Lattice constant c: theory against experiment

zircon-type LuCrO4
- experiment: 6.19 Å (diffraction)
- experiment: 6.2 Å (diffraction)
- calculated, r2SCAN: 6.17 Å

wulfenite (PbMoO4) (I41/a)
- experiment: 12.114 Å (scheelite-type tetragonal, single crystal, 296 K, single-crystal XRD)
- experiment: 12.111 Å (powder, X-ray diffraction)
- experiment: 12.107 Å (scheelite type)
- calculated, PBE: 12.31 Å
- calculated, PBE0: 12.16 Å
- calculated, LDA: 11.71 Å
- calculated, PBEsol: 11.96 Å
- calculated, BLYP: 12.52 Å
- calculated, AM05: 12.1 Å
- calculated, r2SCAN: 12.07 Å
- calculated, HSE06: 12.17 Å

SmVO4 (I41/amd)
- experiment: 6.384 Å (zircon-type tetragonal, powder XRD)
- experiment: 6.389 Å
- calculated, PBE+U: 6.443 Å

Co4Nb2O9 (P-3c1)
- experiment: 14.146 Å (297 K, diffraction)
- calculated, r2SCANh: 14.05 Å
- calculated, LDA: 14.37 Å
- calculated, revPBE: 14.4 Å
- calculated, PBE0: 14.09 Å
- calculated, r2SCAN+rVV10: 14.05 Å
- calculated, r2SCAN: 14.1 Å
- calculated, HSE06: 14.09 Å
- calculated, PBEsol: 14.14 Å

Cs2NaCrF6 (R-3m)
- experiment: 30.33 Å (diffraction)
- experiment: 30.24 Å (12L elpasolite, Cs2NaCrF6 type)
- calculated, PBE+U: 30.98 Å

MnHgC4N4Se4 (I-4)
- experiment: 4.58 Å (X-ray diffraction)
- calculated, PBEsol: 4.86 Å

YH3O3 (P63/m)
- experiment: 3.55 Å (hexagonal)
- calculated, LDA: 3.454 Å

Th2Ga (I4/mcm)
- experiment: 5.933 Å (CuAl2 type)
- experiment: 5.95 Å (diffraction)
- calculated, r2SCAN: 5.852 Å

GaS (R3m)
- experiment: 23.38 Å (3-layer polytype, powder, X-ray diffraction)
- calculated, PBE+D3(BJ): 23.02 Å
- calculated, r2SCAN+D3(BJ): 23.19 Å

chalcopyrite CdSiAs2
- experiment: 10.882 Å (chalcopyrite, 298 K)
- calculated, r2SCAN: 10.94 Å
- calculated, PBE0: 10.95 Å
- calculated, vdW-DF2: 11.38 Å
- calculated, PBE: 11.1 Å
- calculated, revPBE: 11.15 Å
- calculated, PBEsol: 10.96 Å
- calculated, SCAN: 10.94 Å
- calculated, LDA: 10.9 Å

Ba5Sb3 (P63/mcm)
- experiment: 7.73 Å (Mn5Si3 type, X-ray diffraction)
- calculated, r2SCAN: 7.866 Å

K2SO3 (P-3m1)
- experiment: 6.968 Å (cell quoted from ICSD 60762)
- calculated, PBEsol: 6.959 Å
- calculated, r2SCAN: 6.956 Å

Ta4FeP (P4/mcc)
- experiment: 5.006 Å (Nb4CoSi type, X-ray diffraction)
- calculated, r2SCAN: 5.072 Å
- calculated, PBE: 5.085 Å
- calculated, PBEsol: 5.031 Å

beta-Sn (I41/amd)
- experiment: 3.18 Å (β)
- experiment: 3.16 Å (white tin (tetragonal))
- experiment: 3.182 Å (beta-Sn, tetragonal, powder, XRD)
- experiment: 3.182 Å (tetragonal, powder, 298 K, X-ray diffraction)
- calculated, LDA: 3.135 Å
- calculated, PBEsol: 3.167 Å
- calculated, r2SCAN: 3.206 Å
- calculated, PBE: 3.227 Å

Pr2O3 (P-3m1)
- experiment: 6.018 Å (La2O3 type)
- experiment: 5.954 Å (La2O3 type)
- calculated, PBEsol: 5.858 Å

W5Ge3 (I4/mcm)
- experiment: 11.72 Å (Cr5B3 type, synthesised at high pressure)
- experiment: 4.92 Å (D8m W5Si3-type, high-pressure synthesised phase)
- calculated, r2SCAN: 5.02 Å
- calculated, PBEsol: 5.009 Å
- calculated, PBE: 5.064 Å